Computed values

With PET-MAD-S 1.6+D3(BJ) (machine-learned potential), we obtain for SiBr4 (P21/c) (+0.5% biaxial strain in the (100) plane) a V/N of 33 A^3/atom. Measurements on unstrained SiBr4 (P21/c) find a volume of 33.91 Å³/atom (147 K, diffraction). With PBE0@PBE, we obtain for r-BN (R3m, No. 160) a computed lowest direct bandgap of 6.824 eV. In the lab, BN (hexagonal layered, P63/mmc) shows a smallest direct gap of 6.36 eV (film, 300 K, photocurrent excitation spectroscopy). With PBE+D3(BJ), we obtain for IrTe₂ (P3̄m1, No. 164) (+1% isotropic strain within the (0001) plane) (remark: without LO-TO splitting) a top zone-centre optical mode of 174 1/cm. With DFT-LDA, we obtain for cubic CsI₃Pb (at 2 GPa) a V/N of 43 A^3/atom. When CsI3Pb (Pnma) at ambient pressure is measured, the volume is 47.46 Å³/atom (295 K, diffraction). With GGA-PBEsol, we obtain for Si₅Sn (Imm2, No. 44) a V/N of 22 A^3/atom. Calculations on TaP (P-6m2) with PET-OMAD-S (machine-learned potential) yield an E_f of -1.0 eV/atom. With DFT-LDA, we obtain for CdMgO₆Sn₂ (Pmn2₁, No. 31) an electron band mass of 0.20 m_0. With GGA-PBE, we obtain for Ni₂Pd (Immm, No. 71) (ε_[001] = +1.5%, uniaxial) a net magnetization of 0.6 μB per atom. With BLYP, we obtain for Au₂CSV (P6̄m2, No. 187) a lowest optical-branch frequency at the BZ center (negative for an imaginary mode) of -302.5 1/cm. Calculations on P₂SSeTh₂ (P2₁/m, No. 11) (at 4 GPa) with GGA-PBEsol yield a computed energy band gap of 0.0 eV. Calculations on NbO₄Y (P2₁/c, No. 14) with GGA-PBEsol yield a reciprocal of the direction-averaged inverse hole effective mass of 4.243 m_0. Calculations on BiHf₂KO₆ (P4/mmm, No. 123) with GGA-PBEsol (remark: doubtful) yield a V/N of 14 A^3/atom. Calculations on S₃Se₅Sn₄ (Cm, No. 8) (-1% isotropic strain within the (100) plane) with PBE+D3(BJ) (remark: doubtful) yield an electron band mass of 0.33 m_0. Calculations on AlB₅N₆ (P6̄m2, No. 187) with HSEsol yield a computed energy band gap of 3.9 eV. Calculations on B₄C₄ScSr (P4/m, No. 83) (ε_[110] = -3%, uniaxial) with GGA-PBE yield an electronic density of states near the Fermi level (within about 0.2 eV) of 0.108 states/eV per atom. Calculations on BCo₆Ge₆V₄ (P3̄1m, No. 162) with GGA-PBE yield a V/N of 13 A^3/atom. With AM05+U, we obtain for Mg2ZnO3 (P-3m1) a V/N of 9 A^3/atom. With rev-vdW-DF2, we obtain for C₄GeSn₅ (R3m, No. 160) an electronic density of states near the Fermi level (within about 0.2 eV) of 0.333 states/eV per atom. Calculations on Ag₂PSe (R3̄m, No. 166) (at 5 GPa) with GGA-PBEsol yield a ΔV/V0 of -4.388 %. Calculations on C₂GeSi₂Sn (P3m1, No. 156) (+1.2% isotropic strain within the (0001) plane) with GGA-PBEsol yield a unit-cell parameter a of 3.530 Å, a unit-cell edge length c of 8.701 Å, a ρ of 4.801 g/cm^3, a ⟨dNN⟩ of 1.997 Å, a minimum distance from Si to its nearest neighbors of 1.863 Å and a longest center-to-vertex distance in the Si coordination polyhedron of 2.111 Å. With rev-vdW-DF2, we obtain for 2H-MoTe2 (P63/mmc) a unit-cell parameter a of 3.544 Å, a unit-cell edge length c of 14.15 Å, a ρ of 7.579 g/cm^3 and a ⟨dNN⟩ of 2.733 Å. Experimentally, it has a = 3.518, c = 13.974 Å (diffraction) and a density of 7.7 g/cm³ (hexagonal, 298 K). Calculations on Ge₂MgSnTe₅ (P3m1, No. 156) with rev-vdW-DF2 yield a V/N of 28 A^3/atom. With PBE0@PBE, we obtain for C5SiN8 (I-4) a computed lowest direct bandgap of 5.549 eV. With GGA-PBEsol, we obtain for O₆P₂Zn (C2/c, No. 15) a V/N of 11 A^3/atom. When it is measured, the volume is 11.31 Å³/atom (diffraction). Calculations on Cu₂In₃ (C2/m, No. 12) with GGA-PBEsol yield a V/N of 19 A^3/atom. Calculations on Hf₃N₂ (R3m, No. 160) with GGA-PBEsol yield an electronic density of states near the Fermi level (within about 0.2 eV) of 0.598 states/eV per atom. With GGA-PBEsol, we obtain for 27R-SiC (R3m) (-2.4% biaxial strain in the (0001) plane) an electron band mass of 0.39 m_0. Experimentally, unstrained SiC (phase not stated) has an electron mass of 0.6 m_e. Calculations on Nb4VN5 (I4/mmm) with GGA-PBEsol yield a net magnetization of 0.1 μB per atom. With GGA-PBEsol, we obtain for Co₉FeMn₂ (P4/mmm, No. 123) (remark: doubtful: it includes the strain energy of another functional's geometry) an E_f of 0.1 eV/atom. With PBE+U, we obtain for CdFeO₆Ti₂ (Pmc2₁, No. 26) an E_f of -2.6 eV/atom. With DFT-LDA, we obtain for BiSbTe₂ (P3m1, No. 156) (ε_[11̄00] = +2.4%, uniaxial) a V/N of 33 A^3/atom. With GGA-PBEsol, we obtain for H₂ThV₂ (P6/mmm, No. 191) an incompressibility of 126 GPa.